Computed values

antiperovskite La3InO, at 0.5 GPa by r2SCAN+SOC => volume 26 Å^3/atom
zirconium aluminum silicide (Zr2AlSi2) [Immm, no. 71] by MS-PBEl => volume 17 Å^3/atom
Pt [P63/mmc] by DFT-PBEsol => volume 15 Å^3/atom [measured: Pt (Fm-3m): volume = 15.08 Å³/atom (diffraction)]
Sr-Cu-Ga compound SrCu2Ga [C2/m, no. 12] by DFT (LDA) => volume 20 Å^3/atom [measured: SrCu2Ga (R-3m): volume = 20.96 Å³/atom (diffraction)]
strontium titanate [R-3, no. 148] by DFT (r2SCAN) => volume 13 Å^3/atom [measured: SrTiO3 (Pm-3m): volume = 11.91 Å³/atom (diffraction)]
Li2ClI [I-42d], +1.5% biaxial strain in the (001) plane by DFT (LDA) => volume 25 Å^3/atom
scandium gallium aluminum nitride (ScGa6AlN8) [P-42m, no. 111] by DFT-PBEsol => volume 12 Å^3/atom
CaSnO3 [Cmcm] by PET-MAD-S 1.6 (machine-learned potential) => volume 12 Å^3/atom [measured: CaSnO3 (Pm-3m): volume = 10.97 Å³/atom (diffraction)]
niobium nickel silicide (NbNi2Si2) [I4/mmm, no. 139] by DFT (LDA) => volume 12 Å^3/atom
Li3Sr3P2Sb [P-62m, no. 189] by mBEEF => volume 24 Å^3/atom
Tl2Ag2SeTe [P-6m2, no. 187] by DFT (r2SCAN) => volume 28 Å^3/atom
Ca-La-Ir compound Ca2La2Ir [P4/mmm, no. 123] by optB88-vdW => volume 36 Å^3/atom